According to r2SCAN+rVV10 with HSE06 band edges, Rh(001) on In2O3(0001) (corundum structure) has an n-SBH of -0.175 eV. According to r2SCAN+rVV10 with HSE06 band edges, Fm-3m SrF2(110) on Fd-3m Ca2Nb2O7(110) has a VBO (SrF$_{2}$ − Ca$_{2}$Nb$_{2}$O$_{7}$) of -3.79 eV and a CBO (SrF$_{2}$ − Ca$_{2}$Nb$_{2}$O$_{7}$) of 2.36 eV. According to DFT (r2SCAN), monoclinic HfO$_{2}$ has a shear modulus of elasticity of 103 GPa and a Young modulus of 265 GPa. When it is measured, the shear modulus is 109.2 GPa (powder, sonic resonance at room temperature) and the Young's modulus is 240 GPa (monoclinic, 298 K). According to DFT (r2SCAN), PdHf3O8 (space group P2) has a mass density of 9.00 g cm⁻³, an energy relative to competing phases of 72 meV/atom and a cohesive energy of 6.72 eV/atom. At the r2SCAN+rVV10 with HSE06 band edges level, TiN(100) [Fm$\bar{3}$m]/BAs(100) [F$\bar{4}$3m] (remark: this method failed a lab check: a barrier's change between two metals on one substrate) shows an n-SBH of 1.47 eV and a p-SBH of 0.288 eV. At the r2SCAN+rVV10 with HSE06 band edges level, 1L-PtSe$_{2}$/1L-MoS$_{2}$ shows a CBO (PtSe$_{2}$ − MoS$_{2}$) of 0.0257 eV. At the r2SCAN+rVV10 level, ZnS(100) [F$\bar{4}$3m]/AlP(100) [F$\bar{4}$3m], fit 2 shows a shortest distance across the interface of 2.31 Å. According to r2SCAN+rVV10, Ta$_{2}$C(0001) [P$\bar{3}$m1]/AlN(0001)A [P6$_{3}$mc], fit 2 has a shortest distance across the interface of 2.07 Å and an interface dipole Δ of 0.102 eV. At the r2SCAN+rVV10 level, bilayer TeO2 (remark: this method failed a lab check: normal stiffness) shows a perpendicular interlayer spring constant per unit area (k$_{⊥}$) of 96.6 GPa/nm. According to DFT (r2SCAN), tetragonal ZnBeGe$_{2}$As$_{4}$ (space group I$\bar{4}$, tetragonal) has a magnetic moment per atom of 0.0 μ_B/atom. At the r2SCAN+rVV10 with HSE06 band edges level, the Mg$_{2}$GeO$_{4}$(110) [Fd$\bar{3}$m]/ZnGa$_{2}$O$_{4}$(110) [Fd$\bar{3}$m] heterointerface shows a VBO (Mg$_{2}$GeO$_{4}$ − ZnGa$_{2}$O$_{4}$) of -0.579 eV and a CBO (Mg$_{2}$GeO$_{4}$ − ZnGa$_{2}$O$_{4}$) of 0.252 eV. At the r2SCAN+rVV10 with HSE06 band edges level, the ZnSiN$_{2}$(010) [Pna2$_{1}$]/CaF$_{2}$(110) [Fm$\bar{3}$m] heterointerface shows a VBO (ZnSiN$_{2}$ − CaF$_{2}$) of 4.34 eV and a CBO (ZnSiN$_{2}$ − CaF$_{2}$) of -0.271 eV. According to hybrid DFT (HSE06), 36H-SiC has a calculated direct gap E$_{g}$^dir of 3.93 eV. Measurements on SiC (cubic, F-43m) find a smallest direct gap of 6.0 eV (300 K). At the r2SCAN+rVV10 level, 1L-MoTe$_{2}$/1L-WSe$_{2}$ shows a binding energy between the layers of 17.3 meV/Å^2, a vdW gap width of 3.73 Å and an interface dipole Δ of -0.0392 eV. At the DFT (r2SCAN) level, hexagonal GaNb$_{2}$N (space group P6$_{3}$/mmc, hexagonal) shows a shear modulus of elasticity of 112 GPa and a Young modulus of 285 GPa. At the r2SCAN+rVV10 level, Co(0001) [P6$_{3}$/mmc]/W(110) [Im$\bar{3}$m], fit 3 shows a separation work of 5.42 J/m^2, a shortest distance across the interface of 2.55 Å and a Φ(Co) − Φ(W) of -0.0450 eV.